DFT results

1. ordered ZnS₀.₅Se₀.₅ (space group P6₃mc): PBE0 calculated direct band gap 3.321 eV
2. NiPt (space group R-3m): PBEsol+SOC DOS within ~0.2 eV of EF 1.532 states/eV per atom, max. atomic spin moment ms 0.737 μB, largest magnitude of the atomic orbital moment μL 0.068 μB; vs experiment: Ni0.5Pt0.5 (alloy, Fm-3m): ordered moment 0.28 μB (for Ni, magnetic diffuse neutron scattering)
3. RaMgPH (space group P3m1): r2SCAN+D3(BJ) atomic volume 22.4 Å3/atom
4. SrAl₄S₇ (space group C2/c): optPBE-vdW (remark: doubtful: it includes the strain energy of another functional's geometry) formation energy -1.47 eV/atom
5. Ga₂CO (space group R3̄m): MACE-MPA-0 (machine-learned potential) atomic volume 11.6 Å3/atom
6. TeP₂O₆F₂ (space group P3̄), biaxially strained by -1% in the (0001) plane: HSE06+D3 wavenumber of the lowest-lying optical phonon at the Brillouin zone centre (negative if imaginary) -25.34 1/cm
7. Li₈Al (space group I4/mmm), using the Ag₈Al cell parameters: r2SCAN wavenumber of the lowest-lying optical phonon at the Brillouin zone centre (negative if imaginary) 195.5 1/cm
8. MgPbBr4 (space group P2/m): LDA atomic volume 28.0 Å3/atom
9. Cd3Zn2Se2S2Te (space group Imm2): r2SCAN hole conductivity effective mass (directional harmonic mean) 0.551 m_e, max. Γ phonon freq. (computed cell) 310.7 1/cm, ΔH_mix relative to Cd₃Zn₂Se₄Te (Imm2) and Cd₃Zn₂S₄Te (Imm2) -1.705 meV per atom
10. Ti₂W₃CN₄ (space group P3m1): r2SCAN DOS within ~0.2 eV of EF 0.398 states/eV per atom
11. SrCa₂Te₃ (space group P3̄m1): OFR2 average electron effective mass 0.36 m_e
12. CaMn₂P₂ (space group P3̄m1), ε_[0001] = -0.75%, uniaxial: PBEsol DOS within ~0.2 eV of EF 0.672 states/eV per atom, spin polarization near EF 11.75 %, max. atomic spin moment ms 1.644 μB, strain energy per atom 0.476 meV per atom, uniaxial stress (tension positive) -1.223 GPa; vs experiment: unstrained CaMn2P2 (P-3m1): ordered moment 4.2 μB (single crystal, for Mn, 6 K, single-crystal neutron diffraction)
13. W₃V₂C₅ (space group P6̄m2): r2SCAN+SOC DOS within ~0.2 eV of EF 0.492 states/eV per atom
14. LuCo2 (space group I41/amd): PBEsol+SOC net spin moment 0.59 Bohr magnetons per atom
15. ZrSHCl (space group R3m): r2SCAN+D3(BJ) lattice parameter a 3.497 Å, c 19.17 Å, crystal density 3.920 g/cm^3, average distance from each atom to its closest neighbor 2.311 Å, minimum first-shell distance around Cl 2.632 Å, first-shell Cl bond distance (max.) 2.693 Å
16. ZrZnAl₂ (space group P4/mmm): MS-PBEl DOS within ~0.2 eV of EF 0.251 states/eV per atom
17. Ti₃Zn₂Ga (space group P4/mmm), biaxially strained by -1.5% in the (001) plane: WC+SOC calculated band gap 0.00 eV
18. ordered Ga₀.₅Al₀.₅As₀.₅Sb₀.₅ (space group Pmc2₁), biaxially strained by -0.5% in the (100) plane: PBEsol (remark: without LO-TO splitting) highest-frequency Γ mode without LO–TO splitting 352 1/cm
19. Sc₄O (space group Pm3̄m): MACE-MPA-0 (machine-learned potential) wavenumber of the lowest-lying optical phonon at the Brillouin zone centre (negative if imaginary) 157.2 1/cm
20. ZrCo₂As₂ (space group I4/mmm), using the ZrCo₂P₂ cell parameters: PBEsol calculated band gap 0.00 eV
21. ordered Ba₀.₅Ca₀.₅Zn₀.₅Cd₀.₅ (space group F4̄3m), using the BaCaZnIn cell parameters: vdW-DF-cx calculated band gap 0.00 eV
22. cubic Sr₂Si (space group Fm3̄m), biaxially strained by -1.6% in the (001) plane: CHGNet 0.3.0 (machine-learned potential) atomic volume 35.9 Å3/atom; vs experiment: unstrained Sr2Si (Pnma): volume 33.35 Å³/atom (diffraction)
23. Mg2C3 (space group C2/m), +1.5% biaxial strain in the (100) plane: r2SCAN atomic volume 11.0 Å3/atom
24. C₂HgN₂ (space group I4̄2d), P = 0.5 GPa: HSE06+D3(BJ) calculated direct band gap 6.382 eV
25. AlYPd₂ (space group P4/mmm): TM formation energy -0.75 eV/atom
26. Hf₂SnNbO₈ (space group Cmm2): PBEsol (remark: without LO-TO splitting) highest-frequency Γ mode without LO–TO splitting 751 1/cm
27. Mg₃BeN₂O (space group P4/mmm): HSE06 calculated direct band gap 2.530 eV
28. β-Ge₃N₄: PBEsol+D3 (remark: doubtful: it includes the strain energy of another functional's geometry) formation energy -0.19 eV/atom; vs experiment: Ge3N4 (phase not stated): formation enthalpy -15.1 kcal/mol (298 K)
29. ordered Cs₀.₅Rb₀.₅SbS₀.₅Te₁.₅ (space group P1): AK13 (remark: doubtful) average electron effective mass 0.99 m_e
30. ordered Mg₀.₅Cd₀.₂₅Zn₀.₂₅O (space group I4̄2m): r2SCAN atomic volume 12.8 Å3/atom
31. ordered ZnS₀.₂Se₀.₈ (space group R3m): PBEsol (remark: without LO-TO splitting) highest-frequency Γ mode without LO–TO splitting 315 1/cm
32. 15R-ZnS, ε_[112̄0] = +1.2%, uniaxial: MACE-MPA-0 (machine-learned potential) atomic volume 20.4 Å3/atom; vs experiment: unstrained ZnS (15-layer polytype, R3m): volume 19.85 Å³/atom (diffraction)